- orthorhombic Ge1 O6 Pb2 Zr1 (Amm2, orthorhombic): PBE0@PBE calculated VBM–CBM gap 4.4 eV
- monoclinic Al1 In2 O6 Sc1 (Cm, monoclinic), +2% biaxial strain in the (010) plane: LDA calculated VBM–CBM gap 2.3 eV
- trigonal C3 Si2 Ti1 (P3m1, trigonal), -2.25% biaxial strain in the (0001) plane, other dimensions held: mBJ calculated VBM–CBM gap 1.4 eV
- S1 Se3 W2, two-dimensional crystal, +2% uniaxial strain along a shortest lattice vector: HSE06@PBE calculated VBM–CBM gap 2.0 eV
- monoclinic Cr3 K1 O8 (C2/m, monoclinic): HSE calculated VBM–CBM gap 2.4 eV
- orthorhombic La2 O5 Ti1 (Pnma, orthorhombic), -1% biaxial strain in the (010) plane: GGA-PBEsol calculated VBM–CBM gap 3.5 eV
- orthorhombic Mg2 O3 Zn1 (Immm, orthorhombic), -2.4% biaxial strain in the (010) plane, other dimensions held: GGA-PBE calculated VBM–CBM gap 3.3 eV
- PtNiSi2 (Pmc21), +1.5% biaxial strain in the (100) plane: GGA-PBE calculated VBM–CBM gap 0.0 eV
- trigonal Cd1 S2 Se2 Zn3 (P3m1, trigonal), -3.6% biaxial strain in the (0001) plane: GGA-PBE calculated VBM–CBM gap 0.5 eV
- trigonal As3 B1 Ga2 (P3m1, trigonal): HSE calculated VBM–CBM gap 0.6 eV
- orthorhombic Be1 Se1 Te1 Zn1 (Pmm2, orthorhombic): HSE calculated VBM–CBM gap 2.3 eV
- monoclinic Hf1 S2 Se2 Ti1 (C2, monoclinic), on the lattice of HfSnS2Se2: GW (G₀W₀@PBE) calculated VBM–CBM gap 2.7 eV
- Y2Zr2O7 (Fd-3m), -2.4% biaxial strain in the (001) plane: AM05 calculated VBM–CBM gap 2.6 eV
- trigonal Ge1 In2 Sb2 Te7 (P3m1, trigonal): rVV10 calculated VBM–CBM gap 0.0 eV
- tetragonal Na2 Nb1 O6 Ta1 (P4/mmm, tetragonal): GGA-PBE calculated VBM–CBM gap 1.7 eV
- monoclinic Al1 O4 Ta1 (C2/m, monoclinic): GGA-PBEsol calculated VBM–CBM gap 4.1 eV
- sphalerite-type CdTe, on the lattice of HgTe: HSE calculated VBM–CBM gap 1.4 eV; vs expt.: unstrained CdTe (F-43m): band gap 1.56 eV (bulk)
- Pt2ZrS5Se (P3m1), on the lattice of Hf2ZrS5Se: LAK (remark: doubtful: the gap is so narrow that the bands may be crossed or inverted) calculated VBM–CBM gap 0.1 eV
- rock-salt MgO, at 3 GPa: PBE0@PBE calculated VBM–CBM gap 7.5 eV; vs expt.: MgO (Fm-3m) at ambient pressure: band gap 7.8 eV (direct)
- rhombohedral Al5 As4 Sb1 (R3m, rhombohedral): PBE+D3 calculated VBM–CBM gap 0.6 eV
- MoSTe (R3m), at 4 GPa: PBE+D3(BJ) calculated VBM–CBM gap 0.2 eV
- trigonal Mg1 O2 Zn1 (P3m1, trigonal): PBE0@PBE calculated VBM–CBM gap 4.3 eV; vs expt.: Mg1 O2 Zn1 (alloy, P63mc): band gap 4.5 eV (film)
- rhombohedral Al1 B5 N6 (R3, rhombohedral): HSEsol calculated VBM–CBM gap 6.4 eV
- trigonal C2 Si1 Ti1 (P3m1, trigonal): HSE calculated VBM–CBM gap 1.9 eV